Computed values

* Na2CaMnCl6 [R-3], element: Mn: PBEsol+U+V average linear-response Hubbard U 4.98 eV, metal–ligand Hubbard ⟨V⟩ (LR) -0.02 eV, d character of the VBM (PBEsol+U+V) 16 %
* Sc8Ru3Ir2 [Pm-3m]: DFT-PBE net spin moment 0.00 μB per atom
* FeO [I41/a]: r2SCAN+U net spin moment 0.00 μB per atom
* K3BiO4 [P2/c]: DFT-PBE computed minimum direct energy gap 1.05 eV
* MnGaSb2O6 [P-1]: r2SCAN+rVV10 ferromagnetic stabilization energy relative to the lowest competing magnetic order -37 meV per magnetic atom
* (Se2S6)(I2) [C2/c]: r2SCAN, on the structure from r2SCAN+rVV10 high-frequency dielectric constant calculated with r2SCAN 5.90
* FeSb2 [Pnnm]: DFT-PBE maximum local moment m_max 0.79 μ_B, saturation magnetic polarisation Js 0.00 T, abs((N_↑ − N_↓)/(N_↑ + N_↓)) at EF 0.0 %, ferromagnetic stabilization energy relative to the lowest competing magnetic order -9 meV per magnetic atom
* LuTaFe4 [F-43m]: DFT-r2SCAN formation enthalpy -0.06 eV/atom
* NaNiF5 [C2/c]: r2SCAN+U net spin moment 0.00 μB per atom
* BaSrFe4O8 [P-31m]: DFT-r2SCAN ρ 4.65 g/cm3, signed distance to the hull of all other phases (positive above) -32 meV atom⁻¹, cohesive energy (E_coh) 5.41 eV/atom
* SrMnO3 [Pm-3m]: r2SCANh r2SCANh band gap 1.65 eV, difference between the direct and fundamental band gaps (r2SCANh) 0.00 eV; vs expt.: SrMnO3 (4H hexagonal perovskite, P63/mmc): band gap = 2.5 eV (film, UV-Vis transmission)
* Tl2PtI4 [P21/c]: r2SCAN+rVV10 net spin moment 0.00 μB per atom
* NbNi2 [Fd-3m]: DFT-r2SCAN net spin moment 0.47 μB per atom
* Rh2MnSi [Pnma]: DFT-r2SCAN bulk modulus K 172 GPa
* Li7NdC2 [P4/mmm]: r2SCAN+rVV10 ρ 2.03 g/cm3, density of states at the Fermi energy 0.407 per eV per atom
* NaScSe2 [R-3m]: DFT-PBE average volume per atom 23.4 Å³/atom
* RbMoO3 [Fd-3m], no spin: DFT-r2SCAN formation enthalpy -2.02 eV/atom
* Ag2P3 [C2/m]: DFT-HSE06 computed minimum direct energy gap 1.56 eV
* RaPb4WO8 [I-4]: DFT-r2SCAN average volume per atom 20.7 Å³/atom
* ThRhAs [Pnma]: DFT-PBE average volume per atom 21.0 Å³/atom
* BaZnSn [P63/mmc]: DFT-r2SCAN average volume per atom 31.7 Å³/atom; vs expt.: volume = 31.37 Å³/atom (diffraction)
* LuMnAsSe [Pmmn]: DFT-HSE06 computed minimum direct energy gap 0.70 eV
* NaFe2F6 [P42nm]: r2SCAN+U formation enthalpy -2.71 eV/atom
* SrInSiH [P3m1]: r2SCANh formation enthalpy -0.42 eV/atom